DFT results

PBE0 predicts that CaPoO₃ in R-3 has a net magnetic moment of 0.00 μB per atom.
r²SCAN+rVV10 predicts that (C₆H₁₀N₂)Br₂ in P-1 has a net magnetic moment of 0.00 μB per atom.
r²SCAN predicts that BiSbO₂S in P2₁ has a net magnetic moment of 0.00 μB per atom.
r²SCAN predicts that Zn(IO3)2 in Pa-3 has a net magnetic moment of 0.00 μB per atom.
r²SCAN predicts that BiPtTe in P2₁3 has a net magnetic moment of 0.00 μB per atom.
HSE predicts that Zr₃Sn₇O₂₀ in P2/m has a net magnetic moment of 0.00 μB per atom.
r²SCAN predicts that Mn₂AlSi₂ in C2/m has a net magnetic moment of 0.00 μB per atom.
r²SCAN+rVV10 gives Na₂Ba₃HgPo₂Te₂ in R-3m a net magnetic moment of 0.00 μB per atom.
HSE predicts that CuZn2AlS4 in Pmn21 has a net magnetic moment of 0.00 μB per atom.
r²SCAN gives Co2MnGe in Fm-3m a net magnetic moment of 1.25 μB per atom. Experiment gives it a saturation moment per atom of 1.232 μB.
r²SCAN predicts that Mn₂AlO₆ in P4₂/mnm (remark: the magnetic order is undecided) has a net magnetic moment of 0.00 μB per atom.
r²SCAN predicts that NaCdInBr4 in Pnma has a net magnetic moment of 0.00 μB per atom.
r²SCAN predicts that Ni6Pd5Ge6 in I4/mmm has a net magnetic moment of 0.00 μB per atom.
r²SCAN+rVV10 gives Pd₁₂GaTe₂₀Cl₃ in P-3m1 a net magnetic moment of 0.00 μB per atom.
r²SCAN predicts that delta-Ni2Al3 in P-3m1 has a net magnetic moment of 0.00 μB per atom.
r²SCAN+rVV10 gives KSr₂YPtZn₃ in P-6m2 (remark: the magnetic order is undecided) a net magnetic moment of 0.03 μB per atom.
r²SCAN predicts that KRaZrSbO₆ in P4/nmm has a net magnetic moment of 0.00 μB per atom.
r²SCAN+rVV10 predicts that Cs₂Ag in P-3m1 (remark: the magnetic order is undecided) has a net magnetic moment of 0.16 μB per atom.
r²SCAN gives Ru₈B₃ in P6₃/mmc a net magnetic moment of 0.00 μB per atom.
r²SCAN predicts that K₃CaY₃Sc₆Ni₆Bi₈Se₃ in P3m1 has a net magnetic moment of 0.00 μB per atom.
r²SCAN gives W₄ReAlSi₄ in P4/nmm a net magnetic moment of 0.00 μB per atom.
vdW-DF-cx gives ScI₄ in P-1 a net magnetic moment of 0.00 μB per atom.
r²SCAN predicts that LiAlGe₂N₄ in Pc has a net magnetic moment of 0.00 μB per atom.
r²SCAN+rVV10 predicts that Cd₇(BF₄)₂S₆ in P-4 has a net magnetic moment of 0.00 μB per atom.
r²SCAN gives IrCu₃ in Pmmn a net magnetic moment of 0.00 μB per atom.
r²SCAN+D4 gives Li₅BiTe in P6₃/mmc a net magnetic moment of 0.00 μB per atom.
r²SCAN gives W₃Cu₂SiC in Fd-3m a net magnetic moment of 0.00 μB per atom.
r²SCAN predicts that Hf₂BN in R3m has a net magnetic moment of 0.00 μB per atom.
r²SCANh predicts that Ba₂₄N₈BrF₂₃ in P1 has a net magnetic moment of 0.00 μB per atom.
r²SCAN predicts that Hf₃HgB₅H in P-3m1 has a net magnetic moment of 0.00 μB per atom.
r²SCAN predicts that La₃SmInSbAs₃ in P4/nmm (remark: 4f moments left out) has a net magnetic moment of 0.00 μB per atom.
r²SCAN+rVV10 predicts that LaB₂C₂ in P4/mbm has a net magnetic moment of 0.00 μB per atom.